In experiments on Ni2TiGa (Fm-3m), a = 5.88 Å (diffraction).
Q: What does revPBE+D3 give for Heusler Ni<sub>2</sub>TiGa?
A: The a-axis lattice constant is 5.786 Å.

Task: estimate the revPBE+D3 result for BaNiF<sub>4</sub> (space group Cmc2<sub>1</sub>, #36) (remark: of the electrons alone, at long wavelengths).
Answer: n 1.71 and optical birefringence 0.185

When Cs3Sb2Cl9 (P321) is measured, the volume is 33.68 Å³/atom (diffraction).
Q: What does PBE0 give for α-Cs<sub>3</sub>Sb<sub>2</sub>Cl<sub>9</sub> (space group P321, #150)?
A: The volume per atom is 35.5 Å³/atom.

Q: What does PBE0 give for 9R-BaRuO3 (space group R-3m)?
A: The ΔH<sub>f</sub> is -1.90 eV atom⁻¹.

Measurements on Co2B (I4/mcm) find a volume of 8.85 Å³/atom (diffraction).
Q: What does PBE0 give for Co<sub>2</sub>B (space group I4/mcm, #140)?
A: The volume per atom is 8.7 Å³/atom.

Q: What does HSEsol give for skutterudite CoSb<sub>3</sub>?
A: The elastic constant C<sub>33</sub> is 226 GPa, the elastic constant C<sub>44</sub> is 63.5 GPa and the elastic constant C<sub>66</sub> is 63.5 GPa.

Q: What does GGA-PBE give for K<sub>3</sub>NaSn<sub>3</sub>Se<sub>8</sub> (space group P4/nbm, #125)?
A: The a-axis lattice constant is 8.371 Å and the c-axis length is 13.923 Å.

Task: estimate the RPBE result for A15 Nb3Sn (space group Pm-3n).
Answer: net spin moment 0.00 μ_B/atom